| crystal | symmetry | theory | result | measured |
|---|---|---|---|---|
| rhombohedral YCu3Te3 | R-3, rhombohedral | HSE | computed least direct gap 1.79 eV; computed band gap with spin-orbit coupling 1.05 eV | YCu3Te3 (trigonal, P-3): band gap = 0.72 eV (thermal gap from conductivity) |
| monoclinic AgCuIn2Te2Se2 | C2, monoclinic | HSE | computed least direct gap 0.78 eV | - |
| LiBi4Nb3O14 | C2/c | HSE | computed least direct gap 3.96 eV | band gap = 3.0 eV (UV-visible spectra) |
| YCu2ScTe4 | P2/m | HSE | computed least direct gap 1.15 eV; computed band gap with spin-orbit coupling 0.49 eV | - |
| rutile-type ZrO2 | P4_2/mnm, tetragonal | HSE | computed least direct gap 5.28 eV; density 5.35 g/cm³; energy above competing phases 51 meV/atom | ZrO2 (monoclinic, P21/c): smallest direct gap = 5.3 eV (electron energy loss spectroscopy); ZrO2 (phase not stated): density = 6.1 g/cm³ (ceramic, hot isostatically pressed) |
| monoclinic Sr2Cu(AsO4)2 | C2/m, monoclinic | r2SCAN+U | computed least direct gap 2.60 eV; computed band gap with spin-orbit coupling 2.52 eV | - |
| tetragonal KBa4Bi3O | I4/mcm, tetragonal | HSE | computed least direct gap 1.41 eV | - |
| BaLu2O4 | Cmcm | HSE | computed least direct gap 4.43 eV | - |
| cubic Ba2SrSeO6 | Fm-3m, cubic | HSE | computed least direct gap 4.57 eV | - |
| CaY2Te4 | P2/m | HSE | computed least direct gap 1.29 eV; computed band gap with spin-orbit coupling 0.98 eV | - |
| Y3InO6 | Cmc21 | HSE | computed least direct gap 4.14 eV; computed band gap with spin-orbit coupling 4.03 eV | Y1.5In0.5O3 (alloy, Ia-3): band gap = 4.7 eV (film, UV-vis transmission) |
| monoclinic Cu2ZnSiSe2S2 | C2, monoclinic | HSE | computed least direct gap 2.42 eV; computed band gap with spin-orbit coupling 2.39 eV | - |
| ZnHfN2 | P3m1 | HSE | computed least direct gap 3.73 eV; computed band gap with spin-orbit coupling 3.30 eV | - |
| monoclinic LaV3O9 | P2_1/m, monoclinic | HSE06+D3 | computed least direct gap 4.35 eV; density 4.34 g/cm³; energy above competing phases 13 meV/atom | - |
| LaCdAsO | P4/nmm | HSE | computed least direct gap 1.85 eV | - |
| Cd4MnTe5 | I-4 | HSE | computed least direct gap 1.87 eV | Cd4MnTe5 (alloy, F-43m): band gap = 1.72 eV (UV-visible-NIR absorption edge) |
| tetragonal SnO2 | I-42d, tetragonal | HSE | computed least direct gap 4.01 eV | SnO2 (P42/mnm): band gap = 3.5 eV (approximate) |
| monoclinic SnGe2As3 | C2/m, monoclinic | r2SCAN+rVV10 | computed least direct gap 0.25 eV | - |
| orthorhombic Al4Se3 | Pnnm, orthorhombic | HSE | computed least direct gap 0.66 eV | - |
| orthorhombic YSbSe3 | Pnma, orthorhombic | HSE | computed least direct gap 1.47 eV | - |
| rhombohedral Rb4CdCl6 | R-3c, rhombohedral | HSE | computed least direct gap 5.47 eV | - |
| tetragonal CdBe4Te5 | I-4m2, tetragonal | HSE | computed least direct gap 2.50 eV | - |
| monoclinic Cu2MgSiSeS3 | Cm, monoclinic | HSE | computed least direct gap 2.69 eV | - |
| orthorhombic SrAg2GeS4 | I222, orthorhombic | HSE | computed least direct gap 1.66 eV | - |
| tetragonal HgZnTe2 | P-4m2, tetragonal | HSE | computed least direct gap 0.97 eV | - |
| Y2MnS4 | Cmc21 | HSE | computed least direct gap 2.25 eV; computed band gap with spin-orbit coupling 2.11 eV | - |
| rhombohedral In3CrF6 | R-3, rhombohedral | HSE | computed least direct gap 2.14 eV | - |
| orthorhombic Mg2CdZnS4 | Pmn2_1, orthorhombic | HSE | computed least direct gap 3.54 eV | - |
| tetragonal Ag3InGa2Se6 | I-4, tetragonal | HSE | computed least direct gap 1.26 eV | - |
| monoclinic BaTi5O11 | P2_1/c, monoclinic | HSE | computed least direct gap 4.29 eV | - |
| CaLa2TiO6 | P21/c | HSE | computed least direct gap 5.10 eV; density 5.67 g/cm³; energy above competing phases 23 meV/atom | - |
| monoclinic Ag2HgSiSe4 | Pc, monoclinic | HSE | computed least direct gap 1.40 eV | - |